Formula & Symmetry & Functional & Remark & Result & experiment \\
\hline
MgCd$_3$Te$_4$ & No. 121 & r2SCAN and r2SCAN+rVV10 & - & electronic permittivity 6.67; ionic permittivity 2.79; refractive index 2.58; birefringence 0.003; reflectance below the gap 0.195; electronic polarisability 42.8 Å³ per formula unit & - \\
MgZnCoF$_6$ & No. 163 & HSE & - & electronic permittivity 2.22; refractive index 1.49; birefringence 0.045; reflectance below the gap 0.039; electronic polarisability 6.90 Å³ per formula unit & - \\
weberite strontium pyroantimonate & - & HSE & - & electronic permittivity 3.53; refractive index 1.88; birefringence 0.015; reflectance below the gap 0.093; electronic polarisability 16.4 Å³ per formula unit & - \\
NaSO$_2$ & No. 13 & r²SCAN & - & electronic permittivity 2.84; ionic permittivity 3.30; refractive index 1.68; birefringence 0.306; reflectance below the gap 0.065; electronic polarisability 5.36 Å³ per formula unit & - \\
CuFe$_2$F$_8$·2H$_2$O & No. 15 & r2SCAN+U and HSE06 & - & electronic permittivity 2.39; ionic permittivity 5.13; refractive index 1.55; birefringence 0.020; reflectance below the gap 0.046; electronic polarisability 13.9 Å³ per formula unit & - \\
YOF & Pnma & HSE & - & electronic permittivity 3.13; refractive index 1.77; birefringence 0.046; reflectance below the gap 0.077; electronic polarisability 3.87 Å³ per formula unit & YOF (orthorhombic): refractive index = 1.76 (at 589 nm) \\
quadruple perovskite SmCu3Fe4O12 & - & r2SCAN+U and HSE06 & - & electronic permittivity 7.69; ionic permittivity 14.9; refractive index 2.77; birefringence 0.000; reflectance below the gap 0.221; electronic polarisability 33.2 Å³ per formula unit & - \\
tetragonal tungsten(VI) oxide & No. 129 & r²SCAN & has imaginary modes & electronic permittivity 5.82; refractive index 2.41; birefringence 0.514; reflectance below the gap 0.171; electronic polarisability 8.21 Å³ per formula unit; highest polar longitudinal frequency 1056 cm-1 & WO3 (P21/c): electronic permittivity = 5 (300 K), refractive index = 2.5 (single crystal, 298 K, mean of principal indices, modified Chaulnes method), size of the birefringence = 0.42 (single crystal, 298 K, maximum birefringence, modified Chaulnes method) \\
Lu$_3$Y$_{13}$O$_{24}$ & No. 1 & HSE & - & electronic permittivity 3.56; refractive index 1.89; birefringence 0.001; reflectance below the gap 0.095; electronic polarisability 64.9 Å³ per formula unit & - \\
Ba$_2$SnF$_8$ & No. 12 & r²SCAN & - & electronic permittivity 2.14; ionic permittivity 4.32; refractive index 1.46; birefringence 0.047; reflectance below the gap 0.035; electronic polarisability 13.3 Å³ per formula unit & - \\
NdMnPO & No. 129 & r2SCAN and HSE06 & - & electronic permittivity 7.75; ionic permittivity 10.9; refractive index 2.78; birefringence 0.448; reflectance below the gap 0.222; electronic polarisability 11.6 Å³ per formula unit & - \\
RbScCr$_2$O$_8$ & No. 164 & r²SCAN & has imaginary modes & electronic permittivity 3.29; ionic permittivity 5.94; refractive index 1.81; birefringence 0.130; reflectance below the gap 0.084; electronic polarisability 21.2 Å³ per formula unit & - \\
palmierite-type strontium orthovanadate & - & HSE & - & electronic permittivity 3.45; refractive index 1.86; birefringence 0.019; reflectance below the gap 0.090; electronic polarisability 19.6 Å³ per formula unit & - \\
Ag$_2$SiTe$_2$Se & No. 36 & r2SCAN and r2SCAN+rVV10 & - & electronic permittivity 9.71; ionic permittivity 2.54; refractive index 3.12; birefringence 0.251; reflectance below the gap 0.264; electronic polarisability 29.7 Å³ per formula unit & - \\
CaSn2F6 & P-1 & r2SCAN and r2SCAN+rVV10 & - & electronic permittivity 3.08; ionic permittivity 9.21; refractive index 1.76; birefringence 0.082; reflectance below the gap 0.075; electronic polarisability 14.1 Å³ per formula unit & - \\
Sr2ZnSbAs & Cmc21 & r2SCAN and r2SCAN+rVV10 & - & electronic permittivity 10.1; ionic permittivity 6.70; refractive index 3.18; birefringence 0.038; reflectance below the gap 0.272; electronic polarisability 26.2 Å³ per formula unit & - \\
MgCd$_3$Se$_4$ & No. 215 & r2SCAN and r2SCAN+rVV10 & - & electronic permittivity 5.76; ionic permittivity 3.10; refractive index 2.40; birefringence 0.000; reflectance below the gap 0.169; electronic polarisability 32.5 Å³ per formula unit & - \\
Mg2TeS & I-42d & r2SCAN and r2SCAN+rVV10 & - & electronic permittivity 4.52; ionic permittivity 2.54; refractive index 2.13; birefringence 0.006; reflectance below the gap 0.130; electronic polarisability 14.1 Å³ per formula unit & - \\
ZnAlVO$_4$ & No. 74 & HSE & - & electronic permittivity 3.80; refractive index 1.95; birefringence 0.124; reflectance below the gap 0.104; electronic polarisability 8.11 Å³ per formula unit & - \\
CdSO4 & Cmcm & r²SCAN & - & electronic permittivity 2.80; ionic permittivity 7.03; refractive index 1.67; birefringence 0.011; reflectance below the gap 0.063; electronic polarisability 7.06 Å³ per formula unit & - \\
Y$_2$CrO$_6$ & No. 121 & HSE & - & electronic permittivity 3.81; refractive index 1.95; birefringence 0.027; reflectance below the gap 0.104; electronic polarisability 14.1 Å³ per formula unit & - \\
Bi3SbS6 & Cmc21 & r2SCAN and r2SCAN+rVV10 & has imaginary modes & electronic permittivity 11.8; refractive index 3.44; birefringence 0.344; reflectance below the gap 0.302; electronic polarisability 49.1 Å³ per formula unit; highest polar longitudinal frequency 328 cm-1 & - \\
Hf$_2$TiO$_6$ & No. 136 & HSE & - & electronic permittivity 4.67; refractive index 2.16; birefringence 0.122; reflectance below the gap 0.135; electronic polarisability 14.0 Å³ per formula unit & - \\
LaTaO4 & C2/c & HSE & - & electronic permittivity 4.07; refractive index 2.02; birefringence 0.092; reflectance below the gap 0.114; electronic polarisability 10.0 Å³ per formula unit & LaTaO4 (monoclinic P21/c): electronic permittivity = 4.63 (ceramic, 300 K, infrared reflectivity fit) \\